β-TaNO, at 15 GPa | DD-PBE0 | computed minimum direct energy gap: 3.106 eV; vs measured: TaNO (P21/c) at ambient pressure: smallest direct gap 2.67 eV (powder, optical)
PbZrO3 (space group Pbam), +2% biaxial strain in the (001) plane | r2SCAN meta-GGA | computed minimum direct energy gap: 3.196 eV